First-principles data

| compound | symmetry | case | method | result | observed |
|---|---|---|---|---|---|
| CsCl-type IrGa | Pm-3m, No. 221 | - | GGA-PBE | E_form -0.37 eV per atom | formation enthalpy -0.449 eV per atom (give or take 0.019, by direct synthesis calorimetry) |
| Hf3ZrMoWN6 | R3 | neutral Hf vacancy (site 2 of 3), 48-atom cell | vdW-DF-C09 | average DOS within approximately ±0.4 eV of the Fermi level 0.400 states/eV per atom | - |
| HfNbS4 | P-3m1 | - | PBE+D3(BJ) | lattice constant a 3.469 Å; c lattice constant 11.46 Å | - |
| alpha-Sr2VO4(001) slab | - | thickness t = 6.3 Å | GGA-PBE | net spin moment 0.11 μB/atom | - |